Computed values

When MnCoPd2Cu8 (space group I4mm) is calculated with HSE06, the magnetic moment is 0.6 μB per atom.
When VAl₂Fe (space group Cccm, no. 66) is calculated with r2SCAN, the magnetic moment is 0.6 μB per atom.
When BaVCl₆ (space group R3̄, no. 148) (moments aligned ↑↑↓) is calculated with PBEsol, the magnetic moment is 0.0 μB per atom.
We ran PBEsol on BaIrSiO₆ (space group P312, no. 149) (+2.25% shear, axes [0001] and [112̄0]) and found that its magnetic moment is 0.1 μB per atom.
When PtRhCo₈ (space group P4/m, no. 83) ((001)-plane biaxial strain: +2%) is calculated with r2SCAN, the magnetic moment is 1.7 μB per atom.
We ran PBEsol on Ag₂Co₂TeO₆ (space group C2/m, no. 12) and found that its magnetic moment is 0.5 μB per atom.
When CoAg2Al2 (space group R3m) (spins ferromagnetic) is calculated with r2SCAN-L, the magnetic moment is 0.3 μB per atom.
We ran optB88-vdW on UCu₂Si₂ (space group I4/mmm, no. 139) and found that its magnetic moment is 0.5 μB per atom. Experimentally, it has a saturation moment per atom of 0.35 μB (single crystal, 2 K, magnetisation).
We ran LDA+SOC on Cs₂LiCrH₆ (space group P3̄m1, no. 164) (ferromagnetic) and found that its magnetic moment is 0.3 μB per atom.
When Co₅Ni₃Pt₂ (space group Amm2, no. 38) is calculated with optPBE-vdW, the magnetic moment is 1.1 μB per atom.
When Pu₂Ir (space group P6̄2m, no. 189) is calculated with HSE06, the magnetic moment is 3.7 μB per atom.
When Ra₂LaOsO₆ (space group Fm3̄m, no. 225) ((001) biaxial strain, ε∥ = +3%, ε⊥ = 0) is calculated with HSE06, the magnetic moment is 0.3 μB per atom.
When Sc₂CoPb (space group P4/mmm, no. 123) is calculated with HSE06 (remark: doubtful), the magnetic moment is 0.2 μB per atom.
When D03 Mn₃Si is calculated with PBEsol (remark: doubtful), the magnetic moment is 0.3 μB per atom.
We ran PBEsol on Mn₂Au₅Si (space group Pbam, no. 55) and found that its magnetic moment is 1.0 μB per atom.
We ran PBEsol on FePd₃Pt₅ (space group Imm2, no. 44) (↑↓↑↓ spin stacking of (110) planes) and found that its magnetic moment is 0.0 μB per atom.